Computed values

[DFT-PBE] C1 Hf1 N1 W1 (R3m), under 15 GPa: relative volume variation = -4.460 %
[DFT-PBE] rocksalt zirconium monoarsenide, ε_biax = +1.5% in the (001) plane, all other strains zero: mean nearest-neighbor separation = 2.731 Å, minimum first-shell coordination distance d_min of Zr = 2.731 Å, longest Zr–neighbour distance in the first coordination sphere = 2.772 Å
[DFT-PBE] germanium oxide (GeO2) (P6_322): orientationally averaged effective hole mass (harmonic average) = 2.507 m₀
[DFT-PBE] marcasite-type ruthenium ditelluride (Pnnm), +3.6% uniaxial deformation along [100]: lowest zone-center optical phonon frequency (negative if imaginary) = 96.42 cm^-1
[DFT (r2SCAN)] Hf1 S4 V1 (P-3m1): electronic DOS in a window of about ±0.4 eV centered on the Fermi energy = 0.348 states/eV per atom, spin polarisation in the vicinity of the Fermi level = 85.13 %, highest spin magnetic moment among all atomic sites = 1.233 μ_B
[PBE+U] Ag2 Co1 O4 Si1 (Pc): formation energy per atom = -1.65 eV atom⁻¹
[HSE03] magnesium tin nitride (MgSnN2) (R3m): calculated minimum direct energy gap = 0.663 eV [observed: MgSnN2 (alloy, Fm-3m): band gap = 2.3 eV]
[DFT-PBEsol] I6 Pb1 Sn1, ultrathin sheet, under an in-plane biaxial strain of +2.4%: orientationally averaged effective hole mass (harmonic average) = 1.373 m₀, elastic strain energy = 2.437 meV atom⁻¹, average in-plane stress (tensile positive) = 0.249 N/m